LaI3 (Cmcm): calculated and measured properties

Band gap
- calculated, DD-RSH-CAM: 3.20 eV
- calculated, r²SCAN+rVV10: 2.16 eV
- calculated, vdW-DF3-opt2: 1.79 eV
- calculated, TASK: 2.89 eV
- calculated, DFT-PBEsol: 1.77 eV
- calculated, DFT (r2SCAN): 2.36 eV
- calculated, r²SCAN+D3(BJ): 2.22 eV
- calculated, DFT (LDA): 1.75 eV
- calculated, rVV10: 1.72 eV
- calculated, HSE06+D3(BJ): 2.42 eV
- calculated, DD-r²SCANH with spin-orbit coupling: 3.03 eV
- calculated, r²SCAN+D4: 2.26 eV
- calculated, HISS: 2.97 eV
- calculated, hybrid DFT (HSE06): 2.65 eV
- expt.: 3.3 eV

Cohesive energy
- calculated, r²SCAN+rVV10: 3.92 eV/atom
- calculated, DFT (r2SCAN): 3.7 eV/atom
- expt.: 3.67 eV per atom (heats of formation)

Density
- calculated, r²SCAN+D3(BJ): 5.469 g/cm³
- calculated, r²SCAN+rVV10: 5.52 g/cm³
- calculated, DFT-PBEsol: 5.61 g/cm³
- calculated, r²SCAN+D4: 5.39 g/cm³
- calculated, DFT (r2SCAN): 5.2 g/cm³
- calculated, HSE06+D3: 5.89 g/cm³
- expt.: 5.6 g/cm³ (orthorhombic, 298 K)
- expt.: 5.63 g/cm³
- expt.: 5.61 g/cm³